{"formula": "Cu2HgCd2S5", "sg": "R3m, no. 160", "xc": "HSE06 hybrid DFT", "calculated band gap Eg [eV]": 0.0}
{"formula": "NiAs-type BiPt", "xc": "r2SCAN meta-GGA", "V/N [Å^3/atom]": 23, "experimental value": "volume = 22.13 Å³/atom (diffraction)"}
{"formula": "rock-salt SrSe", "sg": "Fm-3m", "xc": "r2SCAN meta-GGA", "cell length a [Å]": 6.277, "mass density [g/cm³]": 4.473, "mean nearest-neighbour (NN) spacing [Å]": 3.139, "minimum first-shell distance around Se [Å]": 3.139, "maximum distance from Se to its first-shell neighbors [Å]": 3.139, "experimental value": "a = 6.23 Å (cF8), density = 4.54 g/cm³"}
{"formula": "SnGaZn2Zr2", "sg": "P-6m2, no. 187", "xc": "HSEsol", "density of states N(E) averaged over approximately EF ± 0.2 eV [states/eV per atom]": 0.225}
{"formula": "Hf2GeTiO8", "sg": "Cmm2, no. 35", "xc": "r2SCAN+D3(BJ)-ATM", "lowest zone-centre optic mode frequency (negative when imaginary) [cm⁻¹]": 84.16, "mean high-frequency relative permittivity": 4.904, "direction-averaged n(0)": 2.215}
{"formula": "Cd2TeSe", "sg": "P-4m2, no. 115", "xc": "PET-OMat-S (machine-learned potential)", "isotropic average of the lattice thermal conductivity tensor at 300 K [W/mK]": 4.614, "lattice thermal conductivity perpendicular to the c axis at 300 K [W/mK]": 4.706, "c-axis lattice thermal conductivity at 300 K [W/mK]": 4.431, "directionally averaged lattice thermal conductivity at 300 K without isotope scattering [W/mK]": 4.676}
{"formula": "ScNaPoTe", "sg": "R-3m, no. 166", "xc": "DFT (PBEsol)", "V/N [Å^3/atom]": 29}
{"formula": "MgYAu2Cd2", "sg": "P-3m1", "case": "+1.5% biaxial strain in the (0001) plane", "xc": "LDA+SOC", "density of states N(E) averaged over approximately EF ± 0.2 eV [states/eV per atom]": 0.495}
{"formula": "Sr5BaO2S4", "sg": "Cm, no. 8", "xc": "r2SCAN meta-GGA", "remark": "doubtful", "conduction-band effective mass [m_0]": 0.49}
{"formula": "Na2LiRbSeS", "sg": "Imm2, no. 44", "xc": "DFT (PBEsol)", "conduction-band effective mass [m_0]": 0.27}
{"formula": "ZrTi3O2S2", "sg": "P3m1", "case": "on the lattice of ZrTi3C2S2", "xc": "r2SCAN meta-GGA", "mean nearest-neighbour (NN) spacing [Å]": 2.277, "⟨dNN⟩ (O site, 6-fold coordination) [Å]": 2.216}
{"formula": "Ba2ZrSnO6", "sg": "Fm-3m", "case": "at 3 GPa", "xc": "HSE06+BSE", "binding energy of the lowest Q = 0 exciton [eV]": 0.476, "n_BSE(589 nm)": 2.150}
{"formula": "NbZrHfTe6", "sg": "P3m1, no. 156", "case": "(0001) biaxial strain, ε = -0.8%", "xc": "r2SCAN+SOC", "density of states N(E) averaged over approximately EF ± 0.2 eV [states/eV per atom]": 0.439}
{"formula": "L21 AlCo2V", "xc": "SCAN+rVV10", "density of states N(E) averaged over approximately EF ± 0.2 eV [states/eV per atom]": 0.284, "Fermi velocity averaged over the Fermi surface [10⁵ m/s]": 3.563, "spin polarization around the Fermi energy [%]": 97.39, "largest atomic spin magnetic moment [μB]": 1.111, "experimental value": "ordered moment = 0.92 μB (for Co)"}
{"formula": "Cd3RuFe2", "sg": "P4/mmm, no. 123", "xc": "SevenNet-l3i5 (machine-learned potential)", "remark": "doubtful: it relaxed to a cell whose proportions differ from the given one's by over 8%", "V/N [Å^3/atom]": 16}
{"formula": "Ga2Li2Se3Te", "sg": "C2, no. 5", "case": "(010) biaxial strain, ε = +1%", "xc": "DFT (PBEsol)", "remark": "without LO-TO splitting", "highest Γ-point phonon frequency [cm⁻¹]": 338}
{"formula": "Hf2Ge", "sg": "I4/mcm, no. 140", "case": "-0.5% axial strain in the [110] direction", "xc": "HSE06 hybrid DFT", "calculated band gap Eg [eV]": 0.0, "experimental value": "unstrained Hf2Ge (I4/mcm): band gap = 0 eV (metallic, no gap)"}
{"formula": "TaLaO4", "sg": "I41/a, no. 88", "xc": "DFT (PBEsol)", "remark": "without LO-TO splitting", "highest Γ-point phonon frequency [cm⁻¹]": 808, "experimental value": "TaLaO4 (P21/c): highest zone-centre phonon = 832 cm⁻¹ (polycrystal, 97.5% dense, infrared reflectivity fit)"}
{"formula": "ZnPd2Ca2", "sg": "Immm, no. 71", "xc": "DFT (PBEsol)", "vL (polycrystal) [km/s]": 4.375, "transverse acoustic velocity vT in polycrystalline form [km/s]": 2.268, "ΘD (elastic) [K]": 275.3}
{"formula": "HfBaAs2", "sg": "P63/mmc, no. 194", "xc": "MS-PBEl", "V/N [Å^3/atom]": 26}
{"formula": "CrRb2H5", "sg": "P4/mmm, no. 123", "xc": "PET-OMat-S (machine-learned potential)", "remark": "not the ground state", "shear modulus (VRH average) [GPa]": 11.83, "aggregate Young's modulus Y (VRH) [GPa]": 29.34, "C11 [GPa]": 35.76, "C12 [GPa]": 4.17, "C13 [GPa]": 9.72, "C33 [GPa]": 56.57}
{"formula": "IrGe2", "sg": "Pnnm, no. 58", "xc": "DFT-LDA", "formation enthalpy [eV atom⁻¹]": -0.3}
{"formula": "BiSbSSe2", "sg": "P3m1", "case": "on the lattice of InSbSSe2", "xc": "DFT-LDA", "remark": "without LO-TO splitting", "highest Γ-point phonon frequency [cm⁻¹]": 241}
{"formula": "Ga3TiN4", "sg": "Pm-3m, no. 221", "xc": "PBEsol+DMFT", "largest screened d-shell local moment in the paramagnetic phase [μB]": 0.286, "largest unscreened (instantaneous) d-shell local moment [μB]": 1.385, "ratio of the quasiparticle effective mass to the band mass": 1.456}
{"formula": "RuW2TiN2", "sg": "Imm2, no. 44", "xc": "r2SCAN meta-GGA", "resistivity ρ at 300 K [uOhm cm]": 66}
{"formula": "TiYO", "sg": "P4/nmm, no. 129", "xc": "MACE-MPA-0 (machine-learned potential)", "lowest zone-centre optic mode frequency (negative when imaginary) [cm⁻¹]": 115.6}
{"formula": "Ba4PI4Br", "sg": "C2/m, no. 12", "xc": "r2SCAN0", "calculated band gap Eg [eV]": 3.3}
{"formula": "AlAg4", "sg": "Immm, no. 71", "xc": "DFT (PBEsol)", "V/N [Å^3/atom]": 16}
{"formula": "PbCaSeO6", "sg": "P312, no. 149", "xc": "SevenNet-0 (machine-learned potential)", "shear modulus (VRH average) [GPa]": 38.36, "aggregate Young's modulus Y (VRH) [GPa]": 100.8, "C11 [GPa]": 196.1, "C12 [GPa]": 115.0, "C13 [GPa]": 43.22, "C33 [GPa]": 101.1}
{"formula": "AgFeI4", "sg": "I-4", "xc": "r2SCAN meta-GGA", "remark": "not the ground state", "lowest zone-centre optic mode frequency (negative when imaginary) [cm⁻¹]": 28.50}
{"formula": "β-Li3Sb", "xc": "r2SCAN meta-GGA", "V/N [Å^3/atom]": 17, "experimental value": "volume = 17.75 Å³/atom (diffraction)"}
{"formula": "SnIn2Au2Sb", "sg": "R3m, no. 160", "xc": "r2SCAN meta-GGA", "(ρλ)_c [10⁻¹⁶ Ω m²]": 16.28}